First-principles data

Measurements on HfZn2 (Fd-3m) find a volume of 16.34 Å³/atom (diffraction). With r²SCAN, we obtain for C15 HfZn2 (Fd-3m) a volume of 16.1 Å³ per atom.
Measurements on Ru (P63/mmc) find a volume of 13.57 Å³/atom (diffraction). Calculations on hcp Ru (P63/mmc) with r2SCAN+rVV10 yield a volume of 13.5 Å³ per atom.
In the lab, FeZn13 (C2/m) shows a volume of 14.66 Å³/atom (293 K, diffraction). Calculations on monoclinic FeZn13 (C2/m) with PBEsol yield a volume of 13.8 Å³ per atom.
Calculations on orthorhombic ordered In0.875Ga0.125 (Cmmm) with PBE yield a volume of 26.4 Å³ per atom.
With r²SCAN, we obtain for monoclinic ordered Hf0.125Ti0.875Si (Pm) ([010] axis strained uniaxially by -0.5%) a volume of 15.0 Å³ per atom.
In experiments on unstrained NiSi (Pnma), the volume is 12.10 Å³/atom (diffraction). Calculations on MnP-type nickel monosilicide (Pnma) (+2.4% (100) biaxial strain) with r²SCAN yield a volume of 12.3 Å³ per atom.
When unstrained TiH2 (Fm-3m) is measured, the volume is 7.42 Å³/atom (diffraction). Calculations on delta-titanium hydride (Fm-3m) ([111] axis strained uniaxially by -2.4%) with SCAN yield a volume of 7.1 Å³ per atom.
Measurements on Zn2V2O7 (C2/m) at ambient pressure find a volume of 12.71 Å³/atom (diffraction). With PBE, we obtain for thortveitite-type zinc pyrovanadate (at 3 GPa) a volume of 12.3 Å³ per atom.
Calculations on Zn3Mg3N4 (P2/m) with PET-OMat-S (machine-learned potential) yield a volume of 12.4 Å³ per atom.
With PBEsol, we obtain for SnGe2O6 (C2) a volume of 14.7 Å³ per atom.
With PBE+D3(BJ), we obtain for orthorhombic InB7P8 (Pmm2) (at 3 GPa) a volume of 15.2 Å³ per atom.
With PBEsol, we obtain for trigonal MgZn2O3 (P3m1) (P3m1-ordered, unlike-pair fraction 17%) a volume of 11.8 Å³ per atom.
With PBEsol, we obtain for TaMo2B6 (P6/mmm) a volume of 8.8 Å³ per atom.
Calculations on hexagonal ordered In0.5Ga0.5S (P-6m2) with PET-MAD-S 1.6+D3(BJ) (machine-learned potential) yield a volume of 23.8 Å³ per atom.
Calculations on hexagonal Nb4InC3 (P63/mmc) ([0001] axis strained uniaxially by -0.8%) with SevenNet-l3i5 (machine-learned potential) yield a volume of 13.6 Å³ per atom.
With PBEsol+U, we obtain for chalcopyrite zinc silicon arsenide (-3% (100) biaxial strain) a volume of 20.4 Å³ per atom.
With GFN1-xTB (tight binding), we obtain for orthorhombic Ga2AlAs3 (Imm2) ([010] axis strained uniaxially by +1%) a volume of 23.3 Å³ per atom.
With PBEsol, we obtain for orthorhombic CaSrHfTiO6 (Pmm2) a volume of 12.9 Å³ per atom.
With PBE, we obtain for rhombohedral RbBiO2 (R-3m) a volume of 19.2 Å³ per atom.
Calculations on orthorhombic W3Ti2 (Fmmm) with PET-OMAD-S (machine-learned potential) yield a volume of 15.9 Å³ per atom.
Calculations on InGeSbTe4 (I-4m2) with PBEsol yield a volume of 30.1 Å³ per atom.
With PET-OMAD-S (machine-learned potential), we obtain for orthorhombic AuIn4 (Ccce) a volume of 24.1 Å³ per atom.
Calculations on CoPt3Ge2Si2 (Pm) with vdW-DF-cx yield a volume of 15.0 Å³ per atom.
Calculations on GeSiO4 (P321) with r²SCAN yield a volume of 16.7 Å³ per atom.
Calculations on rhombohedral ScZnInO4 (R3m) ([11-20] axis strained uniaxially by -0.8%) with PBEsol yield a volume of 12.5 Å³ per atom.
Calculations on tetragonal Sr2HfPbO6 (P4/mmm) with PBE yield a volume of 14.9 Å³ per atom.
With MACE-MPA-0 (machine-learned potential), we obtain for orthorhombic TaCr2CN2 (Amm2) a volume of 9.2 Å³ per atom.
Calculations on tetragonal Cu2Co5Ni (P4/mmm) with PBEsol yield a volume of 10.6 Å³ per atom.
Calculations on TiSiC2 (P63mc) with PBEsol yield a volume of 11.5 Å³ per atom.
Calculations on tetragonal SnZnS2 (P4mm) (at 2 GPa) with r2SCAN+rVV10 yield a volume of 21.9 Å³ per atom.
With PW91, we obtain for hexagonal KPb2PF2 (P-6m2) (at 2 GPa) a volume of 22.2 Å³ per atom.
With PBE+U, we obtain for trigonal Eu5Nb4O15 (P-3m1) a volume of 13.8 Å³ per atom.